PET-OMat, harmonic, on a structure that the potential relaxed and DFT didn't predicts that 3C-SiC (remark: without LO-TO splitting) has a highest phonon wavenumber at q = 0 (without LO–TO splitting) of 777 1/cm. When it is measured, the highest zone-centre phonon is 797.5 cm⁻¹ (3C (zinc blende), 292 K, FTIR reflectance).
vdW-DF2 predicts that T′-Nd2CuO4 has a mean atomic volume of 14.8 Å^3/atom. As measured, Nd2CuO4 (I4/mmm) has a volume of 13.57 Å³/atom (293 K, diffraction).
rVV10 gives Cr3Si-type V3Ge a mean atomic volume of 13.7 Å^3/atom. In experiments on it, the volume is 13.69 Å³/atom (diffraction).
HSE06 gives Heusler Ni2MnSn (Fm-3m) a magnetic moment of 1.19 μB per atom. In the lab, Ni2MnSn (Fm-3m) shows a saturation moment per atom of 1.02 μB.
B3LYP predicts that Cs3Sb2Br9 (P-3m1) has a calculated direct gap Eg^dir of 3.19 eV. When it is measured, the optical gap is 2.3 eV (trigonal).
vdW-DF2 gives Pr2Te4O11 (C2/c, no. 15) a ΔHf of -2.01 eV atom⁻¹.
optB86b-vdW predicts that TmNi2B2C (I4/mmm) has a mean atomic volume of 10.6 Å^3/atom.
r²SCAN predicts that cubic perovskite KNbO3 has a cell length a of 3.997 Å. Measurements on KNbO3 (Pm-3m) find a = 4.007 Å (perovskite, single lattice constant given, cubic cell implied).
rev-vdW-DF2 predicts that BiMn2O5 (Pbam, no. 55) has a bulk modulus of 149 GPa. When it is measured, the bulk modulus is 138 GPa (synchrotron powder XRD in diamond anvil cell).
B3LYP gives BaCoF4 (Cmc21) a calculated direct gap Eg^dir of 4.89 eV.
BEEF-vdW predicts that CdCl2-type MnCl2 has a ΔHf of -1.35 eV atom⁻¹. Experimentally, MnCl2 (R-3m) has a formation enthalpy of -481.3 kJ/mol (scacchite, 298.15 K).
PET-OMat (a learned potential that was trained on PBE), at its own relaxed structure and not DFT's gives tetragonal Nb5Ge3 a mean atomic volume of 17.0 Å^3/atom.
r²SCAN gives Li2ZnGe (F-43m, no. 216) a ΔHf of -0.36 eV atom⁻¹.
AM05 gives MnGeP2 (I-42d, no. 122) (remark: in its own antiferromagnetic order) a magnetic moment of 0.00 μB per atom.
vdW-DF2 predicts that CuAl2-type Fe2B has a cell length a of 5.135 Å and a cell length c of 4.331 Å. As measured, it has a = 5.1, c = 4.24 Å (CuAl2 type (C16)).
PBE+D3 gives 1T-TiS2 a mean atomic volume of 18.0 Å^3/atom. As measured, it has a volume of 19.14 Å³/atom (diffraction).